Crystal, Space group, Case, Method, Remark, Calculated band gap [eV], expt.
GeSSe, Pccm, -, HSE06+D3(BJ), -, 2.17, -
CuHfSc₂, P4/mmm, -, HSE06, -, 0.00, -
Hf₄IrRu₃(100) slab, I4/mmm, 9.1 Å film, HISS, -, 0.00, -
Fe₂O₇P₂(010) slab, P2₁/c, 9.8 Å film, HSE06, -, 3.73, -
Ta2MoWIr6Co6, Imm2, -, r2SCAN, -, 0.00, -
Ir₂Rh(0001) slab, P-3m1, 6.6 Å film, vdW-DF, -, 0.00, -
delta-Al₃Pd₂(10-10) slab, -, 14.6 Å film, HSE06, -, 0.00, -
AuGa(11-20) slab, P6₃/mmc, 3.8 Å film, HSE06, -, 0.00, "bulk AuGa (Pnma): band gap = 0 eV (a metal, no gap)"
GePtZr₂, P2₁/m, -, LDA, -, 0.00, -
AlY, -, "(001) slab, about 11 Å thick, with Si for the outermost Al", HSE06, -, 0.00, -
ilmenite-type O₃TiZn(10-11) slab, -, 16.7 Å film, HISS, -, 5.41, bulk O3TiZn (R-3): band gap = 3.1 eV
LaRhSi₂(100) slab, P2₁/m, 8.8 Å film, HSE06, -, 0.00, "bulk LaRhSi2 (oC16 (CeNiSi2 type), Cmcm): band gap = 0 eV (a metal, no gap)"
Fr4K2I3Cl3, P-3m1, -, DD-PBE0, -, 5.94, -
BMo₄Si, P4/mcc, -, optB88-vdW, -, 0.00, -
FeO₆Sr₂Ta, -, "(010) slab, about 11 Å thick", HSE06, not the ground state, 2.75, -
NiScTi(10-10) slab, P-62m, 9.1 Å film, HSE06, -, 0.00, -
CoSc₅(110) slab, C2/m, 12.4 Å film, HSEsol, -, 0.00, -
H₆SnSr, R-3, -, HSE06, -, 1.99, -
S₈Sn₂TaTi, P2/m, -, r2SCAN+rVV10, -, 0.00, -
Au₄Ta(110) slab, I4/mmm, 8.2 Å film, HSE12s, -, 0.00, -
KNaRbSb, P-3m1, -, HSE06, -, 0.90, -
Co₇Ta₆ mu phase(10-11) slab, -, 12.3 Å film, HSE06, -, 0.00, -
MnP₂Rb₂S₆(010) slab, P2₁/c, 18.3 Å film, HSE06, -, 3.33, -
AlHfNiPd(11-20) slab, P-6m2, 4.1 Å film, PBEsol, -, 0.00, -